Within HSE06@PBE, NaLiSe2 (P63/mmc) is found to have a calculated smallest direct gap of 1.356 eV.
Within PBE+D3(BJ), BiNbC2 (P3m1) is found to have a formation energy of 0.74 eV/atom.
Within SevenNet-0 (machine-learned potential), orthorhombic O9 Sr3 Ti1 Zr2 (Cmmm) is found to have a volume of 14.0 Å³/atom.
α-quartz silica (-1.2% strain applied along the [0001] axis) was studied in non-SCC DFTB (tight binding), where its volume equals 12.2 Å³/atom. When unstrained SiO2 (P3221) is measured, the volume is 12.56 Å³/atom (diffraction).
trigonal Al2 As3 Ga1 (P3m1) (-1.6% strain applied along the [1-100] axis) was studied in PBEsol, where its lowest optical phonon at the zone centre (negative if imaginary) equals 58.76 cm⁻¹.
Within PBEsol, tetragonal As1 B3 P2 (I-4m2) (+0.5% strain applied along the [100] axis) is found to have a lowest optical phonon at the zone centre (negative if imaginary) of 208.7 cm⁻¹.
Within WC, Al6P5As (P3m1) (+1% biaxial strain in the (0001) plane) is found to have a calculated band gap of 1.25 eV.
Within PBEsol, Hf3ZrCN3 (Pm) (+2.4% uniaxial strain along [100]) is found to have a lattice constant a of 5.558 Å, a lattice constant b of 3.143 Å, a lattice constant c of 5.434 Å, a density of 11.90 g/cm³, a mean distance to the nearest neighbour of 2.269 Å and a shortest distance from C to its first shell of neighbours of 2.260 Å.